DFT results

Calculations on a sheet of AsCl3 with GGA-PBEsol yield a computed band gap of 3.0 eV.
Calculations on SnZrO₃ (R3m) (+1% biaxial strain in the (0001) plane) with HSE06 yield a computed band gap of 3.7 eV.
With GW (G₀W₀@PBE), we obtain for ordered InAs₀.₅P₀.₅ (P-4m2) (-1.2% biaxial strain in the (001) plane) a computed band gap of 0.6 eV.
With r2SCAN0, we obtain for RbMg₄LaAs₄ (P2/m) a computed band gap of 2.4 eV.
With GGA-PBEsol, we obtain for AuSbAsI (R3m) a computed band gap of 0.0 eV.
With PBE0@PBE, we obtain for elpasolite cesium lithium lanthanum chloride (remark: doubtful: the result may have an error that comes from the set-up or the analysis) a computed band gap of 9.0 eV.
Calculations on ordered Mg₀.₂₅Cd₀.₂₅Zn₀.₅S (P3m1) (+1% biaxial strain in the (0001) plane) with rVV10 yield a computed band gap of 1.7 eV.
Calculations on PbGe₅ (C2/m) (+1.5% uniaxial strain along [100]) with GGA-PBEsol yield a computed band gap of 0.0 eV.
With HSE06, we obtain for a sheet of HfSnSe2S2 (-0.8% uniaxial strain in its plane, at right angles to a shortest lattice vector) a computed band gap of 0.3 eV.
Calculations on ScGa₃O₆ (Cm) with HSE06 yield a computed band gap of 4.6 eV.
With GGA-PBEsol, we obtain for wurtzite AlP (P63mc) (at 2 GPa) a computed band gap of 1.8 eV. Experimentally, AlP (F-43m) at ambient pressure has a band gap of 2.43 eV.
Calculations on GeSi₁₃ (R3m) (-2% biaxial strain in the (0001) plane) with optB88-vdW yield a computed band gap of 0.6 eV.
With LAK, we obtain for MoIr₂B₄ (Immm) a computed band gap of 0.0 eV.
Calculations on 1T-HfS2 (P-3m1) (-1.2% biaxial strain in the (0001) plane) with r²SCAN yield a computed band gap of 0.9 eV. In experiments on unstrained HfS2 (P-3m1), the band gap is 2.02 eV (300 K, transmittance and thermoreflectance).
With B3LYP, we obtain for magnesium zirconium trioxide (P4mm) a computed band gap of 4.2 eV.
With HSE06@PBE, we obtain for ordered LiCl₀.₅I₀.₅ (R-3m) (-2.4% biaxial strain in the (10-10) plane) a computed band gap of 4.2 eV.